zinc dioxide (Pa-3), (110)-plane biaxial strain: -0.5%
functional: QSGW
computed lowest direct bandgap: 6.506 eV

powellite (calcium molybdenum oxide), +2% equibiaxial strain in (001), other strain components zero
functional: PBEsol
static relative permittivity: 12.9
expt.: unstrained CaMoO4 (scheelite, tetragonal, I41/a): static permittivity 10.79 (ceramic, microwave dielectric measurement)